Computed values

Within PBEsol, Mg2ScZn (space group F-43m) is found to have a volume of 19.2 Å³ per atom.
BaAu2GaGe (space group I-4m2) was studied in PBEsol+D3(BJ), where its volume equals 21.8 Å³ per atom.
Within rigid-ion Morse (force field), Ruddlesden-Popper Ba₂ZrO₄ (space group I4/mmm) is found to have a volume of 17.0 Å³ per atom. Measurements on it find a volume of 17.16 Å³/atom (diffraction).
HfFeNiSi₂ (hafnium iron nickel silicide) (space group I4̄m2) (-1.6% uniaxial strain along [001]) was studied in PBEsol, where its volume equals 13.1 Å³ per atom.
Zr2V3Al (space group R-3m) was studied in r2SCAN, where its volume equals 16.9 Å³ per atom.
Within r2SCAN, indium gallium zinc oxide (InGaZnO₄) (space group R3m) is found to have a volume of 11.6 Å³ per atom.
La₃Tl₂Ga intermetallic (space group P3̄m1) was studied in mBEEF, where its volume equals 29.2 Å³ per atom.
Ga₂AlB₂N₅ (space group Imm2) (at 4 GPa) was studied in r2SCAN+rVV10, where its volume equals 8.6 Å³ per atom.
Sr₂Ag intermetallic (space group Pnnm) (at 2 GPa) was studied in r2SCAN, where its volume equals 39.8 Å³ per atom.
Within TPSS, indium monoantimonide-I (+3% biaxial strain in the (111) plane) is found to have a volume of 37.4 Å³ per atom. Measurements on unstrained InSb (F-43m) find a volume of 34.12 Å³/atom (diffraction).
Ga₂SbS₄ (space group I4/m) (+1.6% biaxial strain in the (001) plane) was studied in MACE-MPA-0 (machine-learned potential), where its volume equals 26.3 Å³ per atom.
Within PBEsol, La₄Te₃SeS₃ (space group C2) is found to have a volume of 31.7 Å³ per atom.
Within PBEsol, Na2CuSiS2Se2 (space group Fmm2) is found to have a volume of 23.2 Å³ per atom.
NiPdZn2As2 (space group P-4m2) (-0.75% uniaxial strain along [100]) was studied in BEEF-vdW, where its volume equals 17.0 Å³ per atom.
Within PET-OMAD-S (machine-learned potential), TaMoPt₂ intermetallic (space group Cmmm) is found to have a volume of 15.3 Å³ per atom.
Zr₂Mo₃Ir intermetallic (space group R3̄m) was studied in HSE06, where its volume equals 17.5 Å³ per atom.